[HSEsol] Na2HCl, (11-20)-oriented film, t_film ≈ 7 Å, surface ∥ parent {110}_cubic, outermost Cl → F: ionization potential = 4.68 eV
[DFT (r2SCAN)] full-Heusler MnNi2Sb (110), 4.2 Å thick film: work function Φ = 4.32 eV
[DFT-LDA] NiO (space group Fm-3m), Li substituting for Ni, 12.5% Li (remark: not the ground state): density of states N(E) averaged over approximately EF ± 0.4 eV = 0.827 states/eV per atom, degree of spin polarisation around EF = 2.69 %, total magnetization of the cell = 2.666 μ_B
[optB86b-vdW] Co4CuAg3 (space group P-6m2, #187) (remark: doubtful: it includes the strain energy of another functional's geometry): energy relative to the composition-weighted average of CoAg and CoCu in their P-6m2 forms = 21.62 meV/atom
[DFT (PBE)] CaAg (100) (space group Cmcm, #63), 4.1 Å thick film: surface energy per unit area = 0.64 J/m2
[DFT (PBE)] CdNi3O4, free-standing 2D crystal: net magnetic moment μ = 0.39 Bohr magnetons per atom
[DFT (PBEsol)] HfTiC2 (space group Pmmn), (010) surface, 4.5 Å film: work function Φ = 3.40 eV
[DFT (PBE)] In3AlGaN2As3 (010) (space group Cm, #8), 5.8 Å thick film: average nearest-neighbor distance = 2.169 Å, film thickness measured between the outermost atomic centers = 4.928 Å, minimum nearest-neighbour distance = 1.808 Å
[DFT (PBE)] NbSnS2 (space group P63/mmc, #194), gallium on the tin site (GaSn), substituted fraction x = 1/8: lattice parameter a = 3.341 Å, unit cell dimension c = 17.52 Å, average of the 2 shortest interatomic distances from the doping site = 2.805 Å, relative change in volume per atom = -0.509 %
[HSEsol] tetragonal lead(II) titanate: theoretical largest gap near EF = 2.844 eV, theoretical occupied-unoccupied gap = 2.844 eV
[DFT (PBEsol)] Co2FeAl (110) (space group Fm-3m, #225), 4.0 Å thick film: net magnetic moment μ = 1.23 Bohr magnetons per atom
[PW91] rutile chromium(IV) oxide: density of states N(E) averaged over approximately EF ± 0.4 eV = 0.281 states/eV per atom, degree of spin polarisation around EF = 99.51 %, largest on-site spin moment = 2.034 μ_B
[DFT (PBEsol)] ordered Ge0.5Si0.5O2 (space group Pc, #7), neutral silicon monovacancy (VSi), 24 atoms per supercell: total magnetization of the cell = 4 μ_B, largest on-site spin moment = 0.807 μ_B
[DFT (r2SCAN)] ordered Hf0.5Ti0.5N (space group Pmmn, #59), tungsten on the titanium site (WTi), substituted fraction x = 1/8: ΔE_sub = 3.84 eV
[DFT (PBE)] bcc elemental iron: mean atomic volume = 11.3 Å³ per atom; vs measured: volume 11.78 Å³/atom (298 K, diffraction)
[DFT (PBE)] ScInSb2Te6, neutral tellurium monovacancy (VTe) (site 6 of 6) in a sheet, 20 atoms per supercell (remark: doubtful): work function Φ = 4.70 eV
[DFT (PBE)] Zn4SSeTe2 (space group Amm2, #38), neutral tellurium monovacancy (VTe), 32 atoms per supercell: average outward displacement of the defect's nearest neighbors = -0.311 Å, maximum change in position of a host atom = 1.552 Å
[PBEsol+D3] rutile-type silicon(IV) oxide, antimony on the silicon site (SbSi), substituted fraction x = 1/8 (remark: doubtful): total magnetization of the cell = 0.452 μ_B, largest on-site spin moment = 0.141 μ_B
[SevenNet-l3i5 (machine-learned potential)] rock-salt InN (space group Fm-3m), (001) surface, 18.6 Å film: surface energy per unit area = 0.62 J/m2
[DFT-LDA] TiMoGe2Si2 (space group F222), (110) surface, 4.2 Å film: work function Φ = 4.87 eV
[PBE+D3(BJ)] ordered InTe0.5Se0.5 (space group R3m, #160), free-standing 2D crystal, 2L: hole effective mass (harmonic mean over directions) = 1.641 m₀
[revTPSS] carborundum (space group P3m1, #156), phosphorus on the carbon site (PC) (site 4 of 5), substituted fraction x = 1/20 (remark: doubtful: it includes the strain energy of another functional's geometry): ΔE_sub = 2.71 eV
[PBEsol+D3(BJ)] gallium monosulfide (space group R-3m, #166), free-standing 2D crystal, 4L: cleaving energy = 0.46 J/m2
[RPBE] In3P2As (space group Imm2), (010) surface, 6.4 Å film: electron affinity (EA) = 4.16 eV
[DFT (PBEsol)] CuPt-ordered InAlP2 (space group R3m), (11-20) surface, 8.1 Å film: ionization potential = 5.56 eV
[PET-OMat-S (machine-learned potential)] Ti2MnOs (space group Fm-3m), Zn substituting for Mn, 1 in 8: ΔE_sub = -0.05 eV
[LAK] niobium monophosphide (110) (space group I41md, #109), 8.2 Å thick film (remark: doubtful: it includes the strain energy of another functional's geometry): surface energy per unit area = 1.96 J/m2
[optB88-vdW] WMo3Se6Te2 (space group Pm, #6): mean atomic volume = 23.0 Å³ per atom
[rev-vdW-DF2] WSiC2 (11-20) (space group R3m, #160), 9.3 Å thick film: density of states N(E) averaged over approximately EF ± 0.2 eV = 0.395 states/eV per atom
[DFT (PBEsol)] GaAl3As3Bi (11-20) (space group R3m, #160), 4.1 Å thick film: surface energy per unit area = 0.50 J/m2
[DFT (PBE)] NbIr3 (space group Pm-3m), (111) surface, 6.8 Å film: theoretical electronic band gap = 0.00 eV
[PET-OMat-S (machine-learned potential)] Cs4Au7Sn2 (space group R-3m, #166), silver on the gold site (AgAu) (6-fold site), substituted fraction x = 1/14: ΔE_sub = 0.43 eV